Computed values

At the r²SCAN+U+rVV10 level, potassium cobalt palladium bromide (KCo2PdBr8) (space group P-1) shows an electron effective mass m* of 8.10 m₀.
At the r²SCAN+rVV10 shifted to the HSE06 gap level, Mg(IO3)2·4H2O (space group P21/c) shows a n (E ∥ b, λ = 589 nm) of 1.73, a principal refractive index at 589 nm (14° from a) of 1.77 and a n at 589 nm along the indicatrix axis 24° from the crystallographic c axis of 1.85.
At the r²SCAN+rVV10 level, C17H13F4NOS (space group P-1) shows a ΔHf of -0.3 eV per atom.
According to r²SCAN+U, perovskite CrInO3 has an AFM ordering temperature (TN) of 62 K, a T_ord (mean field) of 83 K, a Weiss temperature of -49 K, a magnon band width of 18 meV and a max. magnon speed of 5.0 km/s. As measured, it has a Néel temperature of 93 K (from susceptibility and heat capacity).